Calculated properties

DFT (PBEsol) predicts that Cu₂O (space group Pn3̄m) (under biaxial strain of +3% in the (110) plane) has an energy relative to the unstrained cell of 2.622 meV/atom and a mean in-plane stress, positive in tension of 1.317 GPa.
DFT (PBEsol) predicts that ordered Ga₀.₂₅Al₀.₇₅N (space group P3m1) (+2.4% strain applied along the [0001] axis) (remark: without LO-TO splitting) has a top optical phonon of 787 cm-1.
CAM-B3LYP predicts that BaCdO₂ (space group P3₁21) has a volume of 19.8 Å³/atom. In experiments on BaCdO2 (Pnma), the volume is 16.86 Å³/atom (diffraction).
EAM (force field) predicts that TiTa2Mo5 (space group I4/mmm) has a bulk modulus of 223 GPa.
Stillinger-Weber (force field) predicts that ordered Hg₀.₂Zn₀.₈Te (space group P3m1) has a bulk modulus of 50 GPa.
r2SCAN meta-GGA predicts that NbW (space group Cmme) has a volume of 16.8 Å³/atom.
rVV10 gives Kr (space group P6₃/mmc) (at 1 GPa) a lowest optical phonon at the zone centre (negative if imaginary) of 36.99 cm⁻¹.
r2SCAN meta-GGA gives ordered Si₀.₅Ge₀.₅ (space group P6̄m2) a volume of 21.3 Å³/atom.
rev-vdW-DF2 gives CoAsS₄ (space group C2/m) a hole mass (harmonic mean over directions) of 1.003 m_e.
ωB97X predicts that CaPbTe₂ (space group P4/mmm) has a calculated band gap of 5.12 eV.
DFT-LDA gives TaWMo₃ (space group I4mm) a density of states within about 0.2 eV of the Fermi level of 0.398 states/eV per atom.
r2SCAN meta-GGA gives AgZn₂GaSe₄ (space group I4̄2m) a volume of 23.8 Å³/atom.
HSE06 hybrid DFT predicts that LiIBr₂ (space group R3̄m) has a calculated band gap of 1.74 eV.
rVV10 predicts that ordered Sb₂Se₁.₅Te₁.₅ (space group Cm) has an energy of formation of -0.20 eV/atom.
r2SCAN meta-GGA predicts that HfTaAl₄ (space group F4̄3m) (at the lattice parameters of HfZrAl₄) has a mean distance to the nearest neighbour of 2.788 Å and a mean distance from the Ta site to its 16 nearest neighbours of 3.130 Å.
CHGNet 0.3.0 (machine-learned potential) gives Rb₂VCl₃F (space group Immm) (under uniaxial strain of +2.4% in the [001] direction, other dimensions fixed) (remark: not the ground state) a lowest optical phonon at the zone centre (negative if imaginary) of 16.69 cm⁻¹.